Calculated properties

Within revTPSS, Fe2Pb in P63/mmc is found to have a magnetic moment per atom of 1.58 μB/atom. A 2D sheet of CrPCl (+3% uniaxial strain in its plane, at right angles to a shortest lattice vector, other dimensions held) was studied in GGA-PBEsol, where its magnetic moment per atom equals 0.67 μB/atom. Within r²SCAN, rock-salt thulium monophosphide is found to have a magnetic moment per atom of 0.91 μB/atom. cubic MnS2 (manganese disulphide) in Pa-3 (on the lattice of MnSe2) was studied in HSE, where its magnetic moment per atom equals 1.02 μB/atom. trigonal TiVI6 in P-31m (+0.5% uniaxial strain along [0001]) was studied in GGA-PBE, where its magnetic moment per atom equals 0.32 μB/atom. Within PBE+rVV10L, VSnSe4 in P2/m (-1.5% uniaxial strain along [010]) is found to have a magnetic moment per atom of 0.00 μB/atom. monoclinic Ba2FeAl2O6 in C2/m was studied in PBE+U, where its magnetic moment per atom equals 0.00 μB/atom. Within PBE+rVV10L, B2 MnNi in Pm-3m (+2.4% biaxial strain in the (110) plane) (remark: not the ground state) is found to have a magnetic moment per atom of 0.00 μB/atom. monoclinic Ti2TaNbO8 in C2/m was studied in MS2, where its magnetic moment per atom equals 0.14 μB/atom. cubic Ca3Ni4Ga4 in I-43m was studied in GGA-PBE, where its magnetic moment per atom equals 0.00 μB/atom. Within GGA-PBE, Ni2Cu9As3 in Amm2 is found to have a magnetic moment per atom of 0.00 μB/atom. cubic Sr2NiMoO6 (strontium nickel molybdate) in Fm-3m (at 4.5 GPa) was studied in r²SCAN+rVV10, where its magnetic moment per atom equals 0.20 μB/atom. monoclinic MnGeSb2TeSe4 in Cm was studied in GGA-PBEsol, where its magnetic moment per atom equals 0.55 μB/atom. cubic perovskite barium iridium trioxide was studied in GGA-PBE (remark: doubtful), where its magnetic moment per atom equals 0.15 μB/atom. As measured, BaIrO3 (9-layer polytype, C2/m) has a saturation moment per atom of 0.006 μB (5 K, magnetisation). Within PBEsol+U, monoclinic BaFe2P2Cl2 in C2/m is found to have a magnetic moment per atom of 0.69 μB/atom. monoclinic HfMn3Fe3SiGe5 in P2 (-1.6% biaxial strain in the (100) plane) was studied in GGA-PBEsol, where its magnetic moment per atom equals 0.69 μB/atom.